How well do first-principles methods describe Na2SnO3 (C2/c)?

Band gap
- experiment: 4.2 eV (powder, diffuse reflectance at room temperature)
- calculated, r2SCAN+rVV10: 3.45 eV
- calculated, HSE06: 4.39 eV
- calculated, PW91: 2.77 eV
- calculated, r2SCAN+D3(BJ): 3.36 eV
- calculated, WC: 2.65 eV
- calculated, r2SCAN: 3.42 eV
- calculated, PBEsol: 2.68 eV
- calculated, G0W0 with spin-orbit coupling: 5.28 eV
- calculated, GW (G₀W₀@r2SCAN): 5.28 eV